Relaxed structures from a DFT study of P on Mg's site in MgAl2O4 (Fd-3m)

They can include metastable forms and reference structures, such as a clean host or a free molecule. Learned potentials proposed many of the starting structures, and made any amorphous part.

A periodic cell (Al24Mg11O48P, charge +2, net moment 1 μB), relaxed in HSE06 with forces of up to 0.16 eV/Å left:
84
Lattice="-8.0847 -4.0424 4.0424 -4.0424 4.0424 8.0847 -4.0424 8.0847 -4.0424" pbc="T T T"
Al -4.022 5.979 -2.034
O -5.902 6.194 -1.944
O -4.111 6.218 -0.168
O -5.911 7.993 -0.159
O -10.138 4.054 -0.073
Al -2.092 1.969 0.041
Al -8.034 4.071 0
Al -6.042 6.08 -0.03
O -3.951 1.903 0.113
O -6.157 4.178 0.086
O -7.965 5.973 0.086
Mg -7.098 1.003 1.033
Mg -7.075 9.098 0.991
P -10.984 4.922 1.139
O -3.96 0.104 1.912
O -10.201 1.855 1.921
O -2.153 1.898 1.906
O -7.968 4.186 1.881
O -6.151 5.974 1.872
Al -2.083 0.007 1.997
Al -4.07 2.02 2.022
O -12.195 4.056 1.984
Al -6.046 4.056 2.004
Al -8.028 6.069 1.985
O -10.136 6.158 1.989
O -5.97 2.152 2.119
O -4.147 3.936 2.098
O -8.224 7.946 2.108
O -8.146 -0.206 2.215
Mg -5.093 -1.006 3.03
Mg -9.123 3.091 2.999
Mg -5.034 7.054 3.013
O -4.159 2.139 3.919
O -5.947 3.967 3.908
O -8.242 6.144 3.88
O -10.014 7.947 3.899
O -9.907 -0.206 3.977
Al -6.064 2.072 4.03
Al -4.037 4.036 4.002
Al -8.091 8.042 4.031
Al -8.05 0.103 4.073
O -6.181 0.156 4.149
O -7.988 1.964 4.134
Al -12.122 4.071 4.089
Al -10.137 6.069 4.095
O -10.242 4.187 4.155
O -12.036 5.973 4.158
O -6.161 8.128 4.174
O -7.963 9.951 4.159
O -7.869 -2.244 4.253
Mg -11.089 1.004 5.025
Mg -11.131 9.099 5.047
Mg -7.066 5.061 5.057
O -7.973 0.156 5.941
O -6.176 1.955 5.947
O -3.926 4.142 5.923
Al -6.08 0.08 6.042
O -12.037 4.178 5.966
O -10.251 5.974 5.971
O -7.949 8.128 5.961
Al -8.092 2.071 6.058
Al -10.119 4.056 6.076
Al -12.152 6.08 6.081
Al -6.033 8.023 6.089
O -10.003 2.152 6.152
O -8.215 3.967 6.176
O -14.066 6.194 6.219
O -12.281 7.993 6.211
O -5.862 6.106 6.26
Mg -9.092 -1.006 7.03
Mg -5.036 3.046 7.086
Mg -9.11 7.054 7.088
O -8.204 2.14 7.963
O -10.025 3.936 7.975
O -12.29 6.218 8.012
Al -10.1 2.02 8.052
Al -8.121 4.036 8.086
Al -14.157 5.98 8.1
O -10.211 0.104 8.163
O -12.009 1.902 8.172
O -6.199 4.141 8.197
Al -10.126 0.007 10.04
O -10.216 1.898 9.969
Al -12.081 1.969 10.031

A periodic cell (Al24Mg11O48P, charge +1), relaxed in HSE06 with forces of up to 0.17 eV/Å left:
84
Lattice="-8.0847 -4.0424 4.0424 -4.0424 4.0424 8.0847 -4.0424 8.0847 -4.0424" pbc="T T T"
Al -4.012 5.956 -2.013
O -5.894 6.216 -1.94
O -4.111 6.24 -0.164
O -5.896 8.017 -0.176
Al -2.121 1.984 0.018
Al -8.061 4.106 0.034
Al -6.047 6.094 -0.004
O -3.982 1.905 0.117
O -10.133 4.097 0.073
O -6.167 4.185 0.083
O -7.948 5.988 0.091
P -11.695 4.46 0.433
Mg -7.108 1.011 1.032
Mg -7.065 9.11 0.996
O -4.006 0.093 1.929
O -10.19 1.865 1.938
O -2.164 1.877 1.893
O -7.961 4.182 1.902
O -6.163 5.972 1.875
Al -2.145 -0.006 2.009
Al -4.094 2.014 2.017
O -12.055 4.097 1.995
Al -6.068 4.063 2.01
Al -8.12 6.086 2.02
Al -10.086 8.075 2.042
Al -10.065 -0.052 2.063
O -5.98 2.149 2.121
O -4.156 3.934 2.086
O -8.152 -0.193 2.201
O -9.961 6.227 2.167
O -8.147 7.997 2.153
Mg -9.11 3.089 3.018
Mg -5.051 7.058 3.002
Mg -5.126 -1.044 3.063
O -4.153 2.131 3.903
O -5.946 3.948 3.907
O -9.927 -0.193 3.976
Al -6.064 2.043 4.05
Al -4.041 4.03 3.975
Al -10.108 6.086 4.008
O -8.166 6.167 3.962
O -9.975 7.997 3.981
O -8.013 -2.067 4.115
Al -8.034 0.042 4.094
O -7.985 1.937 4.143
Al -12.093 4.106 4.067
Al -8.069 8.028 4.059
O -6.168 0.143 4.165
O -10.226 4.182 4.167
O -12.037 5.989 4.18
O -6.115 8.133 4.204
O -7.939 9.89 4.189
Mg -11.095 1.011 5.019
Mg -7.058 5.032 5.07
Mg -11.132 9.111 5.063
O -3.925 4.131 5.848
O -7.963 0.143 5.96
O -6.17 1.932 5.957
O -12.045 4.185 5.961
O -10.252 5.972 5.965
O -7.924 8.133 6.012
Al -8.078 2.043 6.064
O -10.006 2.149 6.148
Al -10.118 4.063 6.06
Al -12.132 6.093 6.08
O -8.221 3.948 6.182
O -5.887 6.109 6.241
O -14.067 6.216 6.234
O -12.303 8.017 6.232
Mg -9.065 -1.044 7.002
Mg -5.026 3.025 7.102
Mg -9.126 7.058 7.077
Al -10.111 2.014 8.034
O -8.225 2.131 7.975
O -10.041 3.933 7.971
O -12.292 6.24 8.017
O -10.199 0.093 8.122
O -12.011 1.905 8.145
Al -8.153 4.03 8.087
Al -14.141 5.956 8.116
O -6.28 4.13 8.203
Al -10.118 -0.006 9.983
O -10.235 1.877 9.964
Al -12.11 1.984 10.007

A periodic cell (Al24Mg11O48P, net moment 1 μB), relaxed in HSE06:
84
Lattice="-8.0847 -4.0424 4.0424 -4.0424 4.0424 8.0847 -4.0424 8.0847 -4.0424" pbc="T T T"
Al -4.055 6.013 -2.023
O -5.954 6.172 -1.914
O -9.985 3.925 -0.163
O -4.149 6.179 -0.118
O -5.953 7.976 -0.11
Al -1.995 2.018 -0.003
Al -8.034 4.038 -0.016
Al -6.059 6.071 -0.01
O -3.93 1.903 0.115
O -6.151 4.163 0.094
O -7.971 5.951 0.109
Mg -7.073 1.015 1.014
Mg -7.085 9.107 0.996
P -10.729 4.667 1.393
O -3.952 0.1 1.919
O -10.232 1.865 1.89
O -2.146 1.903 1.915
O -7.927 4.164 1.895
O -6.154 5.968 1.898
Al -2.064 0.006 2.012
Al -4.044 2.022 2.016
Al -6.041 4.047 2.015
Al -8.037 6.077 2.018
O -8.207 -0.1 2.099
O -5.949 2.143 2.116
O -12.285 3.925 2.138
O -4.147 3.939 2.123
O -9.996 6.226 2.126
O -8.201 7.977 2.119
Mg -5.088 -1.023 3.046
Mg -9.145 3.076 2.977
Mg -5.039 7.062 3.046
O -8.235 -1.866 3.887
O -10.023 -0.1 3.915
O -4.161 2.139 3.921
O -5.95 3.944 3.917
O -8.206 6.171 3.917
O -10.003 7.977 3.921
Al -8.098 -0.01 4.025
Al -6.082 2.038 4.025
Al -4.04 4.044 4.034
Al -8.095 8.084 4.027
O -6.181 0.14 4.143
O -7.995 1.938 4.128
Al -12.139 4.038 4.089
Al -10.105 6.077 4.085
O -6.19 8.176 4.129
O -7.976 9.994 4.147
O -10.227 4.164 4.195
O -12.014 5.951 4.151
Mg -11.109 1.015 5.049
Mg -7.081 5.043 5.041
Mg -11.126 9.107 5.038
O -7.98 0.14 5.942
O -6.177 1.942 5.946
O -3.923 4.144 5.933
O -7.994 8.176 5.932
Al -6.08 0.052 6.042
Al -8.098 2.038 6.04
O -12.028 4.163 5.971
O -10.224 5.967 5.969
Al -10.108 4.046 6.081
Al -12.132 6.071 6.064
O -5.974 6.168 6.149
Al -6.066 8.059 6.056
O -10.007 2.143 6.174
O -8.205 3.944 6.173
O -14.036 6.172 6.168
O -12.232 7.976 6.17
Mg -9.076 -1.023 7.035
Mg -5.042 3.062 7.08
Mg -9.077 7.062 7.083
O -8.201 2.138 7.961
O -10 3.939 7.975
O -12.24 6.179 7.973
Al -10.106 2.022 8.079
Al -8.089 4.044 8.083
Al -14.145 6.013 8.068
O -10.203 0.1 8.17
O -12.008 1.903 8.193
O -6.19 4.145 8.199
O -10.208 1.903 9.976
Al -10.111 0.006 10.058
Al -12.126 2.018 10.128

A periodic cell (Al24Mg11O48P, charge -1), relaxed in HSE06 with forces of up to 0.19 eV/Å left:
84
Lattice="-8.0847 -4.0424 4.0424 -4.0424 4.0424 8.0847 -4.0424 8.0847 -4.0424" pbc="T T T"
Al -4.057 6.025 -2.01
O -5.975 6.154 -1.899
O -9.913 3.861 -0.197
O -4.163 6.151 -0.084
O -5.971 7.964 -0.086
Al -2 2.034 -0.017
Al -8.037 4.022 -0.011
Al -6.064 6.064 0.001
O -3.93 1.899 0.12
O -6.145 4.155 0.097
O -7.973 5.943 0.116
Mg -7.057 1.022 1.013
Mg -7.083 9.107 1.001
P -10.78 4.705 1.342
O -3.948 0.094 1.927
O -10.24 1.832 1.883
O -2.147 1.901 1.915
O -7.886 4.155 1.902
O -6.154 5.966 1.908
Al -2.046 -0.005 2.028
Al -4.038 2.016 2.025
Al -6.033 4.047 2.016
Al -8.053 6.071 2.029
O -8.221 -0.075 2.058
O -5.934 2.14 2.12
O -4.14 3.934 2.132
O -8.19 7.995 2.124
O -12.319 3.863 2.207
O -9.94 6.265 2.181
Mg -9.228 3.15 2.896
Mg -5.044 7.067 3.05
Mg -5.096 -1.034 3.065
O -8.301 -1.786 3.822
O -10.065 -0.074 3.901
O -4.158 2.137 3.927
O -5.937 3.941 3.923
O -8.186 6.178 3.935
O -9.999 7.995 3.933
Al -8.124 0.015 3.998
Al -6.092 2.043 4.023
Al -4.03 4.039 4.041
Al -8.097 8.093 4.025
O -6.19 0.152 4.137
O -8.013 1.958 4.11
Al -12.134 4.02 4.084
Al -10.093 6.071 4.068
O -6.197 8.184 4.115
O -7.976 10 4.147
O -10.222 4.156 4.237
O -12.005 5.942 4.151
Mg -7.091 5.026 5.03
Mg -11.122 9.106 5.04
Mg -11.109 1.021 5.067
O -7.987 0.151 5.932
O -6.179 1.946 5.943
O -3.92 4.147 5.933
O -8.007 8.185 5.925
Al -6.078 0.039 6.045
Al -8.1 2.042 6.031
O -12.024 4.155 5.975
O -10.214 5.966 5.967
Al -6.079 8.059 6.043
Al -10.105 4.047 6.09
Al -12.121 6.064 6.059
O -14.02 6.156 6.148
O -6.006 6.173 6.115
O -10.003 2.139 6.189
O -8.199 3.94 6.184
O -12.21 7.963 6.152
Mg -9.057 -1.036 7.026
Mg -5.034 3.072 7.09
Mg -9.072 7.066 7.078
O -8.196 2.135 7.964
O -9.992 3.934 7.983
O -12.207 6.153 7.959
Al -10.098 2.016 8.085
Al -8.083 4.037 8.09
Al -14.133 6.024 8.067
O -10.193 0.093 8.174
O -12.003 1.901 8.192
O -6.192 4.148 8.205
O -10.206 1.903 9.976
Al -10.097 -0.003 10.076
Al -12.138 2.033 10.123

A periodic cell (Al24Mg11O48P, charge +3), relaxed in DD-RSH-CAM:
84
Lattice="-8.0847 -4.0424 4.0424 -4.0424 4.0424 8.0847 -4.0424 8.0847 -4.0424" pbc="T T T"
Al -4.009 5.926 -2.044
O -5.864 6.226 -1.958
O -4.093 6.244 -0.196
O -5.871 8.009 -0.187
Al -2.11 1.977 0.031
Al -7.983 4.079 0.016
Al -6.012 6.09 -0.038
O -3.948 1.89 0.126
O -10.214 4.149 0.128
O -6.133 4.189 0.085
O -7.931 5.97 0.09
Mg -7.092 1.009 1.038
P -11.111 5.048 1.011
Mg -7.075 9.098 0.995
O -3.961 0.104 1.914
O -10.21 1.838 1.913
O -2.144 1.885 1.9
O -11.994 4.151 1.909
O -7.946 4.188 1.88
O -10.221 5.951 1.899
O -6.127 5.976 1.861
Al -2.123 0.012 1.995
Al -4.068 2.022 2.026
Al -6.022 4.05 2.009
Al -7.976 6.052 1.977
O -5.96 2.156 2.125
O -4.141 3.929 2.105
O -8.261 7.904 2.088
O -8.159 -0.2 2.204
Mg -5.088 -1.012 3.036
Mg -9.111 3.076 3.012
Mg -5.02 7.042 3.027
O -4.157 2.139 3.919
O -5.935 3.963 3.904
O -8.271 6.129 3.852
O -10.034 7.904 3.862
O -9.919 -0.2 3.963
Al -6.06 2.073 4.026
Al -4.034 4.033 4.003
Al -8.104 8.017 4.018
Al -8.063 0.119 4.06
O -7.978 1.962 4.144
Al -12.106 4.08 4.139
Al -10.146 6.052 4.148
O -7.965 -2.155 4.156
O -6.191 0.148 4.16
O -10.242 4.188 4.177
O -12.033 5.97 4.192
O -6.177 8.11 4.165
O -7.965 9.923 4.158
Mg -11.085 1.008 5.031
Mg -11.128 9.098 5.048
Mg -7.072 5.046 5.051
O -7.963 0.147 5.932
O -6.178 1.961 5.944
O -3.909 4.148 5.933
O -7.958 8.109 5.945
Al -6.089 0.122 6.034
O -12.037 4.189 5.989
O -10.261 5.975 5.996
Al -8.096 2.072 6.063
Al -10.113 4.05 6.101
Al -12.16 6.09 6.111
Al -6.033 8.005 6.089
O -9.997 2.156 6.163
O -8.218 3.962 6.187
O -5.873 6.109 6.25
O -14.08 6.226 6.258
O -12.31 8.008 6.251
Mg -9.087 -1.012 7.034
Mg -5.035 3.047 7.087
Mg -9.095 7.041 7.103
O -8.203 2.139 7.965
O -10.018 3.929 7.982
O -12.319 6.244 8.029
Al -10.096 2.022 8.055
Al -8.121 4.032 8.088
Al -14.167 5.928 8.114
O -10.208 0.104 8.161
O -11.996 1.89 8.174
O -6.19 4.148 8.214
Al -10.128 0.012 9.999
O -10.222 1.885 9.978
Al -12.092 1.977 10.013

A periodic cell (Al24Mg11O48P, charge +2, net moment 1 μB), relaxed in DD-RSH-CAM:
84
Lattice="-8.0847 -4.0424 4.0424 -4.0424 4.0424 8.0847 -4.0424 8.0847 -4.0424" pbc="T T T"
Al -4.021 5.97 -2.035
O -5.894 6.201 -1.943
O -4.111 6.221 -0.174
O -5.902 7.993 -0.165
O -10.147 4.065 -0.057
Al -2.113 1.97 0.04
Al -8.026 4.071 0.002
Al -6.037 6.083 -0.033
O -3.958 1.898 0.118
O -6.156 4.183 0.087
O -7.956 5.969 0.09
Mg -7.093 1.005 1.035
Mg -7.076 9.099 0.993
P -10.982 4.917 1.141
O -3.955 0.105 1.911
O -10.208 1.84 1.915
O -2.162 1.896 1.9
O -7.952 4.192 1.875
O -6.15 5.973 1.867
Al -2.078 0.011 1.993
Al -4.072 2.018 2.025
O -12.178 4.067 1.976
Al -6.041 4.056 2.003
O -10.143 6.142 1.981
Al -8.021 6.067 1.984
O -5.965 2.156 2.123
O -4.149 3.932 2.103
O -8.232 7.936 2.107
O -8.149 -0.211 2.219
Mg -5.097 -1.01 3.034
Mg -9.138 3.104 2.985
Mg -5.034 7.055 3.012
O -4.161 2.142 3.916
O -5.94 3.963 3.904
O -8.246 6.147 3.877
O -10.015 7.936 3.891
O -9.903 -0.211 3.973
Al -6.063 2.075 4.03
Al -4.033 4.034 4.001
Al -8.095 8.039 4.027
Al -8.054 0.129 4.069
O -6.19 0.166 4.15
O -7.988 1.976 4.135
Al -12.121 4.072 4.097
Al -10.138 6.067 4.101
O -10.247 4.192 4.17
O -12.032 5.969 4.167
O -6.165 8.127 4.175
O -7.96 9.943 4.163
O -7.852 -2.263 4.269
Mg -11.088 1.005 5.03
Mg -11.13 9.099 5.047
Mg -7.068 5.053 5.055
O -7.973 0.166 5.932
O -6.179 1.951 5.944
O -3.921 4.148 5.916
Al -6.086 0.074 6.036
O -12.035 4.183 5.966
O -10.256 5.973 5.972
O -7.947 8.127 5.958
Al -8.092 2.075 6.059
Al -10.119 4.056 6.082
Al -12.155 6.083 6.085
Al -6.033 8.018 6.089
O -9.999 2.156 6.158
O -8.219 3.963 6.183
O -14.065 6.2 6.228
O -12.287 7.993 6.22
O -5.858 6.107 6.265
Mg -9.088 -1.01 7.026
Mg -5.035 3.051 7.088
Mg -9.111 7.055 7.088
O -8.207 2.142 7.961
O -10.02 3.932 7.974
O -12.297 6.221 8.012
Al -10.098 2.018 8.051
Al -8.122 4.033 8.089
Al -14.158 5.971 8.102
O -10.211 0.105 8.167
O -12.004 1.898 8.165
O -6.207 4.149 8.201
Al -10.129 0.011 10.045
O -10.222 1.896 9.96
Al -12.082 1.969 10.01

A periodic cell (Al24Mg11O48P, charge +1), relaxed in DD-RSH-CAM:
84
Lattice="-8.0847 -4.0424 4.0424 -4.0424 4.0424 8.0847 -4.0424 8.0847 -4.0424" pbc="T T T"
Al -4.01 5.949 -2.015
O -5.892 6.22 -1.934
O -4.11 6.246 -0.173
O -5.891 8.017 -0.185
Al -2.129 1.976 0.019
Al -8.052 4.108 0.035
Al -6.046 6.096 -0.005
O -3.984 1.903 0.12
O -10.156 4.094 0.077
O -6.168 4.191 0.087
O -7.946 5.986 0.095
P -11.699 4.452 0.429
Mg -7.106 1.01 1.034
Mg -7.065 9.114 0.995
O -4.008 0.095 1.928
O -10.19 1.855 1.938
O -2.174 1.872 1.889
O -7.957 4.19 1.898
O -6.162 5.971 1.87
Al -2.156 -0.007 2.006
Al -4.099 2.014 2.017
O -12.051 4.095 1.971
Al -6.068 4.065 2.01
Al -8.116 6.093 2.024
Al -10.082 8.079 2.046
Al -10.061 -0.057 2.066
O -5.978 2.153 2.126
O -4.162 3.93 2.088
O -8.151 -0.205 2.208
O -9.94 6.25 2.188
O -8.143 7.999 2.158
Mg -9.113 3.091 3.015
Mg -5.05 7.059 3.001
Mg -5.131 -1.048 3.064
O -4.158 2.133 3.897
O -5.945 3.945 3.902
O -9.92 -0.205 3.977
Al -4.042 4.028 3.969
Al -10.104 6.092 4.012
O -8.162 6.175 3.965
O -9.969 7.999 3.985
O -8.012 -2.095 4.116
Al -8.034 0.052 4.094
O -7.979 1.937 4.148
Al -6.064 2.044 4.052
Al -12.092 4.108 4.075
Al -8.066 8.026 4.061
O -6.174 0.146 4.169
O -10.23 4.19 4.17
O -12.033 5.986 4.182
O -6.112 8.135 4.211
O -7.929 9.87 4.199
Mg -11.094 1.01 5.021
Mg -7.057 5.031 5.071
Mg -11.133 9.114 5.063
O -3.919 4.133 5.826
O -7.959 0.146 5.953
O -6.17 1.933 5.958
O -12.041 4.191 5.959
O -10.258 5.971 5.966
O -7.917 8.135 6.016
Al -8.076 2.044 6.064
O -10.002 2.152 6.149
Al -10.118 4.065 6.059
Al -12.133 6.096 6.082
O -8.226 3.945 6.183
O -5.883 6.111 6.245
O -14.062 6.22 6.236
O -12.313 8.017 6.237
Mg -9.063 -1.048 6.997
Mg -5.018 3.032 7.11
Mg -9.127 7.059 7.078
Al -10.111 2.014 8.029
O -8.231 2.133 7.969
O -10.04 3.93 7.965
O -12.301 6.246 8.018
O -10.2 0.095 8.12
O -12.008 1.903 8.144
Al -8.159 4.028 8.086
Al -14.143 5.949 8.118
O -6.302 4.134 8.209
Al -10.122 -0.007 9.972
O -10.239 1.872 9.954
Al -12.109 1.976 9.999

A periodic cell (Al24Mg11O48P, net moment 1 μB), relaxed in DD-RSH-CAM with forces of up to 0.16 eV/Å left:
84
Lattice="-8.0847 -4.0424 4.0424 -4.0424 4.0424 8.0847 -4.0424 8.0847 -4.0424" pbc="T T T"
Al -4.054 6.012 -2.023
O -5.948 6.177 -1.911
O -9.981 3.923 -0.153
O -4.154 6.183 -0.121
O -5.946 7.973 -0.114
Al -1.999 2.025 -0.01
Al -8.031 4.037 -0.015
Al -6.058 6.071 -0.01
O -3.929 1.9 0.118
O -6.155 4.166 0.098
O -7.966 5.947 0.113
Mg -7.071 1.016 1.011
Mg -7.084 9.106 0.997
P -10.718 4.656 1.405
O -3.944 0.104 1.915
O -10.237 1.864 1.886
O -2.148 1.903 1.907
O -7.922 4.166 1.893
O -6.157 5.963 1.895
Al -2.058 0.01 2.009
Al -4.042 2.022 2.016
Al -6.041 4.044 2.017
Al -8.034 6.075 2.018
O -8.215 -0.095 2.095
O -5.944 2.144 2.121
O -12.275 3.923 2.141
O -4.151 3.935 2.128
O -9.993 6.213 2.13
O -8.205 7.969 2.122
Mg -5.085 -1.022 3.044
Mg -9.141 3.07 2.982
Mg -5.041 7.063 3.045
O -8.257 -1.846 3.866
O -10.027 -0.095 3.908
O -4.163 2.142 3.919
O -5.946 3.937 3.916
O -8.209 6.174 3.913
O -10.001 7.969 3.917
Al -8.102 -0.009 4.02
Al -6.08 2.034 4.027
Al -4.04 4.044 4.036
Al -8.097 8.084 4.026
O -6.185 0.138 4.145
O -7.987 1.932 4.135
Al -12.137 4.037 4.091
Al -10.104 6.075 4.088
O -6.195 8.183 4.129
O -7.973 9.99 4.149
O -10.229 4.166 4.2
O -12.01 5.947 4.156
Mg -7.082 5.042 5.04
Mg -11.125 9.106 5.039
Mg -11.111 1.016 5.051
O -7.977 0.138 5.937
O -6.179 1.932 5.944
O -3.922 4.152 5.931
O -7.993 8.183 5.927
Al -6.082 0.044 6.04
Al -8.096 2.034 6.043
O -12.024 4.166 5.968
O -10.227 5.963 5.965
Al -10.106 4.044 6.082
Al -12.133 6.071 6.064
O -5.979 6.178 6.144
Al -6.068 8.064 6.054
O -10.001 2.144 6.179
O -8.207 3.937 6.176
O -14.033 6.177 6.175
O -12.237 7.973 6.177
Mg -9.079 -1.022 7.038
Mg -5.044 3.062 7.079
Mg -9.077 7.063 7.082
O -8.204 2.141 7.96
O -9.995 3.935 7.971
O -12.243 6.183 7.968
Al -10.106 2.022 8.08
Al -8.087 4.044 8.083
Al -14.146 6.012 8.068
O -10.208 0.104 8.179
O -12.005 1.9 8.194
O -6.192 4.152 8.2
O -10.215 1.903 9.974
Al -10.114 0.01 10.065
Al -12.133 2.025 10.123

A periodic cell (Al24Mg11O48P, charge -1), relaxed in DD-RSH-CAM with forces of up to 0.11 eV/Å left:
84
Lattice="-8.0847 -4.0424 4.0424 -4.0424 4.0424 8.0847 -4.0424 8.0847 -4.0424" pbc="T T T"
Al -4.058 6.02 -2.012
O -5.971 6.16 -1.894
O -9.906 3.852 -0.196
O -4.168 6.156 -0.087
O -5.967 7.96 -0.091
Al -2.01 2.04 -0.021
Al -8.034 4.02 -0.013
Al -6.065 6.063 0.002
O -3.933 1.899 0.121
O -6.15 4.157 0.102
O -7.969 5.938 0.122
Mg -7.057 1.021 1.01
Mg -7.081 9.105 1.002
P -10.77 4.697 1.353
O -3.944 0.098 1.923
O -10.245 1.837 1.877
O -2.15 1.902 1.911
O -7.884 4.159 1.897
O -6.156 5.96 1.906
Al -2.045 -0.001 2.024
Al -4.037 2.015 2.024
Al -6.036 4.044 2.019
Al -8.047 6.073 2.032
O -8.227 -0.071 2.059
O -5.931 2.14 2.125
O -4.146 3.93 2.136
O -8.191 7.991 2.13
O -12.319 3.852 2.217
O -9.929 6.26 2.193
Mg -9.224 3.149 2.898
Mg -5.046 7.068 3.047
Mg -5.093 -1.036 3.063
O -8.325 -1.767 3.798
O -10.064 -0.072 3.895
O -4.159 2.139 3.923
O -5.936 3.933 3.922
O -8.188 6.182 3.935
O -9.993 7.991 3.931
Al -8.125 0.019 3.998
Al -6.089 2.036 4.027
Al -4.032 4.039 4.042
Al -8.096 8.096 4.027
O -6.191 0.148 4.141
O -8.003 1.95 4.119
Al -12.135 4.02 4.088
Al -10.091 6.072 4.075
O -6.2 8.188 4.116
O -7.974 9.999 4.148
O -10.225 4.159 4.238
O -12.001 5.939 4.153
Mg -7.09 5.028 5.033
Mg -11.12 9.105 5.041
Mg -11.113 1.022 5.065
O -7.982 0.148 5.931
O -6.181 1.936 5.942
O -3.918 4.154 5.93
O -8.006 8.188 5.923
Al -6.077 0.032 6.046
Al -8.096 2.036 6.033
O -12.021 4.157 5.973
O -10.216 5.96 5.966
Al -6.082 8.07 6.041
Al -10.104 4.044 6.085
Al -12.12 6.063 6.058
O -6.009 6.187 6.114
O -9.997 2.14 6.192
O -8.201 3.933 6.187
O -14.017 6.159 6.152
O -12.212 7.96 6.155
Mg -9.06 -1.035 7.03
Mg -5.034 3.072 7.088
Mg -9.076 7.069 7.076
O -8.199 2.139 7.963
O -9.986 3.93 7.976
O -12.209 6.155 7.954
Al -10.099 2.015 8.085
Al -8.08 4.039 8.091
Al -14.134 6.02 8.065
O -10.2 0.099 8.18
O -12.001 1.898 8.19
O -6.192 4.154 8.204
O -10.211 1.901 9.972
Al -10.097 -0.002 10.078
Al -12.143 2.04 10.113

A periodic cell (Al24Mg11O48P, charge +1), relaxed in HSE06 with forces of up to 0.17 eV/Å left:
84
Lattice="-8.0847 -4.0424 4.0424 -4.0424 4.0424 8.0847 -4.0424 8.0847 -4.0424" pbc="T T T"
Al -4.033 5.958 -2.049
O -5.887 6.224 -1.948
O -4.101 6.234 -0.168
O -5.883 8.013 -0.157
Al -1.981 2.017 -0.003
O -10.166 4.095 0.038
Al -7.973 4.063 0.014
Al -6.014 6.093 -0.029
O -3.917 1.891 0.132
O -6.106 4.186 0.077
O -7.927 5.962 0.101
Mg -7.082 1.025 1.031
Mg -7.076 9.099 1.008
P -10.532 4.467 1.595
O -3.935 0.094 1.936
O -10.239 1.804 1.887
O -2.134 1.906 1.915
O -7.861 4.165 1.897
O -6.111 5.991 1.877
Al -2.055 0.041 1.982
Al -4.031 2.017 2.024
Al -5.992 4.049 2.018
O -12.089 4.095 1.96
O -10.174 6.026 1.952
Al -7.981 6.051 1.995
O -8.221 -0.106 2.09
O -5.933 2.148 2.113
O -4.124 3.941 2.125
O -8.258 7.91 2.079
Mg -9.118 3.045 3.008
Mg -5.087 -1.025 3.056
Mg -5.018 7.04 3.075
O -8.228 -1.878 3.898
O -10.037 -0.106 3.905
O -4.149 2.132 3.932
O -5.936 3.949 3.917
O -8.262 6.127 3.865
O -10.047 7.91 3.869
Al -8.108 -0.026 4.019
Al -6.075 2.041 4.024
Al -4.028 4.039 4.042
Al -8.124 8.043 4.003
O -6.19 0.139 4.136
O -7.987 1.932 4.139
Al -10.132 6.051 4.145
O -6.222 8.135 4.103
O -7.993 9.952 4.133
Al -12.112 4.063 4.153
O -12.026 5.962 4.2
O -10.229 4.165 4.265
Mg -11.096 1.025 5.045
Mg -7.094 5.029 5.032
Mg -11.119 9.099 5.051
O -7.99 0.139 5.936
O -6.178 1.935 5.948
O -3.927 4.147 5.943
O -8.023 8.136 5.904
Al -6.12 0.054 6.007
O -12.049 4.186 6.021
O -10.25 5.991 6.016
Al -8.102 2.041 6.052
Al -10.109 4.049 6.134
Al -12.156 6.093 6.112
O -5.986 6.151 6.141
Al -6.074 8.016 6.053
O -10.013 2.148 6.193
O -8.21 3.949 6.19
O -14.075 6.224 6.239
O -12.283 8.013 6.244
Mg -9.07 -1.025 7.039
Mg -5.044 3.063 7.082
Mg -9.052 7.04 7.109
O -8.195 2.132 7.977
O -10.002 3.941 8.002
O -12.294 6.234 8.025
Al -10.102 2.017 8.095
Al -8.084 4.039 8.098
Al -14.175 5.958 8.093
O -10.19 0.094 8.192
O -11.994 1.891 8.209
O -6.184 4.147 8.2
O -10.211 1.907 9.992
Al -10.145 0.041 10.071
Al -12.13 2.017 10.145
